DFT results

## Pb4S2SeTe in Pm, neutral sulfur-site vacancy (VS) (site 1 of 2), 32-atom host supercell
DD-RSH-CAM results
calculated maximum gap around the Fermi energy: 0.412 eV
calculated energy gap between occupied and unoccupied states: 0.412 eV

## MgZn5S5Se in R3m, neutral Zn-on-Se antisite, 48-atom cell
HSE06 results
remark: doubtful: the run may have ended in a false, metastable or unconverged electronic or spin state
calculated maximum gap around the Fermi energy: 2.186 eV
calculated energy gap between occupied and unoccupied states: 0.204 eV

## Fr2NaFeCl6 in Fm-3m, neutral iron interstitial (Fe_i), 30-atom host supercell
r²SCAN results
remark: doubtful
calculated maximum gap around the Fermi energy: 0.703 eV

## RaBiO2I in C2/c
HSE06 results
calculated maximum gap around the Fermi energy: 3.896 eV
calculated energy gap between occupied and unoccupied states: 3.896 eV

## MgSnO2 in Fmm2, neutral O vacancy (site 1 of 2), 36-atom cell
r²SCAN results
calculated maximum gap around the Fermi energy: 1.737 eV
calculated energy gap between occupied and unoccupied states: 1.737 eV

## YGe2TaO8 in I-4, neutral germanium-site vacancy (VGe) (site 2 of 2), 24-atom host supercell
PBEsol results
remark: doubtful
calculated maximum gap around the Fermi energy: 2.784 eV

## CsAlC2O6 in R-3, neutral interstitial argon (Ar_i), 40-atom host supercell
revPBE0 results
calculated maximum gap around the Fermi energy: 7.339 eV
calculated energy gap between occupied and unoccupied states: 7.339 eV

## K6InTe4Cl in P63mc, I substituting for Te (4-fold site), 1 in 8
DD-PBE0 results
calculated maximum gap around the Fermi energy: 1.714 eV
calculated energy gap between occupied and unoccupied states: 1.394 eV
net spin magnetisation per cell: 1 μB
maximum atom-resolved spin moment: 0.245 μB

## zinc(II) sulfide in P3m1
HISS results
calculated maximum gap around the Fermi energy: 3.986 eV
calculated energy gap between occupied and unoccupied states: 3.986 eV
observed: ZnS (sphalerite, F-43m): band gap = 3.6 eV

## bridgmanite (MgSiO3) in Pnma, Cu substituting for Mg, 1 in 8
HISS results
remark: doubtful
calculated maximum gap around the Fermi energy: 4.507 eV
observed: undoped MgSiO3 (enstatite, Pbca): band gap = 8.8 eV (300 K, normal-incidence specular reflectance)

## double perovskite Ca2AlTaO6, nitrogen replacing oxygen (NO) (site 1 of 3), 1 of 24 replaced
RS-DDH results
remark: doubtful
calculated maximum gap around the Fermi energy: 3.049 eV

## dimagnesium silicate in Cmc2_1, cobalt replacing magnesium (CoMg) (4-fold site), 1 of 12 replaced
r²SCAN results
calculated maximum gap around the Fermi energy: 2.275 eV
calculated energy gap between occupied and unoccupied states: 2.275 eV
observed: undoped Mg2SiO4 (Pnma): optical gap = 8.4 eV (optical absorption and reflectivity)